Calculations on RbClF in I4/mmm with DFT (r2SCAN) (remark: doubtful) yield a hole conductivity effective mass (directional harmonic mean) of 3.727 m_0.
With DFT (r2SCAN), we obtain for Cu2AlBS4 in I-4 (+1.6% biaxial strain in the (001) plane, other dimensions held) a calculated energy band gap of 2.14 eV.
With rVV10, we obtain for Ga2Se2Te in R-3m (+1% biaxial strain in the (0001) plane, other dimensions held) a N(E) within ~0.2 eV of EF of 0.340 states/eV per atom, a total energy per atom referenced to zero strain of 2.002 meV atom⁻¹ and an average of the two in-plane principal stresses (tension taken as positive) of 1.241 GPa.
With r2SCAN+D3(BJ)-ATM+SOC, we obtain for La2Pd2GeAs in P-6m2 (at 2 GPa) an average volume per atom of 22.1 Å³/atom.
Experiment gives InSb (F-43m) a volume of 33.85 Å³/atom (diffraction). With DFT (r2SCAN), we obtain for InSb in P42/mnm an average volume per atom of 37.2 Å³/atom.
Calculations on TlInMo2O8 in P-3m1 with DFT (PBEsol) yield an average electron effective mass of 2.75 m_0.
Calculations on Fe3Si in Fm-3m (-3.6% uniaxial strain along [110], other dimensions held) with PBEsol+DMFT yield a largest long-lived d-shell local moment in the paramagnetic state of 2.305 μB and a largest equal-time local magnetic moment of any d shell of 2.582 μB.
With DD-r2SCANH, we obtain for Cs2ScAlTe4 in C2 (+3% biaxial strain in the (001) plane, other dimensions held) a calculated minimum vertical band gap of 3.792 eV.
Experiment gives Mo0.5W0.5SSe (alloy, P63/mmc) an optical gap of 1.74 eV (nanostructure, UV-Vis absorbance). Calculations on ordered Mo0.5W0.5SSe in Cm with HSE06+D3(BJ) yield a calculated energy band gap of 1.24 eV.
With HSE06+BSE, we obtain for RbSnInF6 in P1 a ground-state direct-exciton binding energy of 1.452 eV, a spectral position of the lowest-energy bright exciton of 3.760 eV and a 589 nm refractive index with excitonic contributions included of 1.771.
With r2SCAN+rVV10+SOC, we obtain for Hf2SnSe6 in P-3m1 an average volume per atom of 25.6 Å³/atom.
Calculations on ordered Sn0.5Ge0.25Si0.25 in C2 (+1.2% uniaxial strain along [100]) with DFT (r2SCAN) yield a lowest optical phonon frequency at Γ (imaginary shown as negative) of 59.29 cm-1.
With DFT (PBEsol), we obtain for MgCd2HgTe4 in Pm (at 4 GPa) (remark: without LO-TO splitting) a highest Γ-point phonon frequency of 282 cm-1.
Calculations on TaNi3 in P63/mmc with r2SCAN+rVV10 yield a N(E) within ~0.2 eV of EF of 0.485 states/eV per atom.
Calculations on trirutile-type MgBi2O6 with DFT (r2SCAN) yield a lowest optical phonon frequency at Γ (imaginary shown as negative) of 65.23 cm-1.
Measurements on unstrained Fe3Sn (D0_19, P63/mmc) find an ordered moment of 2.27 μB (for Fe, 77 K). Calculations on D019 Fe3Sn in P63/mmc (-1% uniaxial strain along [1-100]) with HSE12 yield a N(E) within ~0.2 eV of EF of 0.267 states/eV per atom, a spin polarization around the Fermi energy of -18.53 % and a maximum local spin moment of 3.164 μB.
Calculations on RbMgH2F in P4/mmm with HSE06+BSE yield a ground-state direct-exciton binding energy of 0.630 eV, a spectral position of the lowest-energy bright exciton of 4.290 eV and a 589 nm refractive index with excitonic contributions included of 1.895.
With DFT (PBEsol), we obtain for MoRuNi2 in I4/mmm a N(E) within ~0.2 eV of EF of 1.304 states/eV per atom, a Fermi velocity averaged over the Fermi surface of 2.591 10⁵ m/s, a G_VRH of 119.2 GPa, a modulus of elasticity (Hill average) of 312.7 GPa, a C11 of 391.6 GPa and a C12 of 248.9 GPa.
With mBEEF, we obtain for ZrRhPtPd in Pmmm an average volume per atom of 15.4 Å³/atom.
Calculations on MgCu2HfTe4 in I-42m with AK13 yield a hole conductivity effective mass (directional harmonic mean) of 1.099 m_0.
Calculations on Ti2Ge3C5 in R3m with SCAN+rVV10 yield a calculated minimum vertical band gap of 1.736 eV.
With r2SCAN+SOC, we obtain for ordered NaBr0.75I0.25 in Pm-3m an average electron effective mass of 0.32 m_0.
When unstrained CdTe (F-43m) is measured, the highest zone-centre phonon is 141 cm⁻¹ (Raman scattering). With PBEsol+D3(BJ), we obtain for wurtzite CdTe in P63mc (+2% biaxial strain in the (11-20) plane) (remark: without LO-TO splitting) a highest Γ-point phonon frequency of 160 cm-1.
In experiments on V3Hg (Pm-3n), a = 4.94 Å (A15). With DFT (PBEsol), we obtain for V3Hg in Pm-3n a crystal density of 10.12 g/cm^3, a mean nearest-neighbour (NN) spacing of 2.511 Å, a unit-cell edge length a of 4.877 Å and a ⟨dNN⟩ (V site, 14-fold coordination) of 2.834 Å.